Z-phase CrNbN by r²SCAN → density 7.78 g/cm³, energy above competing phases 70 meV/atom, cohesive energy 5.72 eV/atom, states at Fermi level 0.41 per eV per atom
OsN4F3 in Cc by r²SCAN (remark: the magnetic order is undecided) → largest atomic moment 0.43 μB, magnetisation 0.00 T, lead of parallel spins over the best other order -0.3 meV per magnetic atom
Cs<sub>2</sub>MgHgF<sub>6</sub> in Fm-3m by HSE06 → calculated least direct gap 5.09 eV
RbRuOF<sub>4</sub> in P4/mmm by r²SCAN → calculated band gap 1.4 eV
β-GaO(OH) by optB86b-vdW → volume 8 Å³ per atom [measured: GaO(OH) (Pnma): volume 8.19 Å³/atom (diffraction)]
PdTl<sub>6</sub>Pb in I4/m by r²SCAN → density 11.31 g/cm³, energy above competing phases 44 meV/atom, cohesive energy 2.45 eV/atom, states at Fermi level 0.54 per eV per atom
KHSeO<sub>3</sub> in P-1 by r2SCAN+rVV10 → energy of formation -1.3 eV per atom [measured: KHSeO3 (phase not stated): formation enthalpy -773.49 kJ/mol (polycrystal, 298.15 K, solution calorimetry)]
Ta<sub>2</sub>Fe<sub>3</sub>Ni in P6<sub>3</sub>/mmc by r²SCAN → energy of formation -0.1 eV per atom
Na<sub>2</sub>MnTeO<sub>6</sub> in P-31c by r²SCAN → density 4.54 g/cm³, energy above competing phases -67 meV/atom, cohesive energy 4.23 eV/atom
BaCaSi<sub>2</sub>O<sub>6</sub> in P4/mmm by r²SCAN → energy of formation -2.9 eV per atom
CrNiSi in Pnma, ISPIN = 1 by r²SCAN → energy of formation -0.2 eV per atom
TiAs<sub>2</sub> in P4/nmm by r²SCAN → volume 17 Å³ per atom